Simulation summary

At the r2SCAN level, Li2CN2 (I4/mmm) (+1% biaxial strain in the (001) plane) shows a CBM effective mass of 0.75 m_0.
According to r2SCAN+D3(BJ), C28H24N2O4S4 (P-1) (2 GPa) (remark: doubtful: two programs disagree under rVV10) has a harmonic mean of the directional hole effective masses of 9.006 m_0.
At the PBEsol level, Ge6S3Se2Te (Cm) ((001) in-plane biaxial strain of +1.2%) (remark: doubtful: the gap is so narrow that the bands may be crossed or inverted) shows a theoretical energy gap of 0.1 eV.
According to PBEsol, rutile SnO2 (P42/mnm) (remark: doubtful) has an εs of 12. Experiment gives it a static permittivity of 13 (298 K).
According to r2SCAN, Zr2Ag (I4/mmm) has an electronic density of states near the Fermi level (within about 0.2 eV) of 0.550 states/eV per atom and an average electron speed at the Fermi level of 4.270 10⁵ m/s.
At the PBEsol level, Sc2FeIr (P4/mmm) shows a formation energy of -0.5 eV atom⁻¹.
At the LDA level, BiInSe3 (R3m) shows a theoretical energy gap of 0.7 eV. As measured, BiInSe3 (alloy, R-3m) has a band gap of 0.85 eV (film, optical).
According to PBEsol, CaScAgTe3 (Cmcm) has a Debye temperature derived from elastic moduli of 164.8 K.